{"compound": "AuAlS2", "space_group": "C2/c", "system": "+1.5% biaxial strain in the (001) plane", "method": "r²SCAN", "softest optical mode frequency at q = 0 (negative if unstable) [1/cm]": 55.35, "⟨ε_∞⟩": 7.689, "zero-frequency electronic refractive index (directional average)": 2.773}
{"compound": "AcAs4K2LaLi4", "space_group": "C2/m", "method": "HSE", "mean interatomic distance between actinium and its 12 nearest neighbouring atoms [Å]": 3.303, "mean interatomic distance between lanthanum and its 12 nearest neighbouring atoms [Å]": 3.274}
{"compound": "AuIn2", "space_group": "Fm-3m", "system": "+1.5% uniaxial strain along [110]", "method": "optB88-vdW", "softest optical mode frequency at q = 0 (negative if unstable) [1/cm]": 105.1}
{"compound": "Ga2Rh3V", "space_group": "P4/mmm", "method": "GGA-PBEsol", "remark": "without LO-TO splitting", "highest Γ-point phonon frequency [1/cm]": 296}
{"compound": "GeN2OSi", "space_group": "P1", "system": "biaxially strained by -0.75% in the (001) plane", "method": "PET-OMat-S (machine-learned potential)", "atomic volume [A^3/atom]": 12}
{"compound": "AlBiF6", "space_group": "R-3", "method": "LDA", "remark": "doubtful", "electron effective mass [m₀]": 0.94}
{"compound": "O2Sr", "space_group": "Cmcm", "system": "uniaxial [100] strain of -3%", "measured": "unstrained O2Sr (I4/mmm): highest zone-centre phonon 865 cm⁻¹ (powder, Raman)", "method": "r²SCAN+D4", "remark": "without LO-TO splitting", "highest Γ-point phonon frequency [1/cm]": 883}
{"compound": "CaPbSnTe3", "space_group": "Imm2", "method": "GGA-PBEsol", "remark": "without LO-TO splitting", "highest Γ-point phonon frequency [1/cm]": 167}
{"compound": "ZrSn5N8", "space_group": "R-3m", "method": "DD-RSH-CAM", "calculated smallest direct gap [eV]": 1.815}
{"compound": "OSc3W", "space_group": "Pm-3m", "method": "LDA", "calculated band-gap energy [eV]": 0.0}
{"compound": "InGaS3", "space_group": "Cmc21", "system": "+0.75% biaxial strain in the (010) plane", "method": "PET-OMat-S+D3(BJ) (machine-learned potential)", "softest optical mode frequency at q = 0 (negative if unstable) [1/cm]": 40.01}
{"compound": "Co5Fe4", "space_group": "I4/mmm", "system": "keeping the Fe4Pd5 lattice", "method": "EAM (force field)", "softest optical mode frequency at q = 0 (negative if unstable) [1/cm]": 112.9}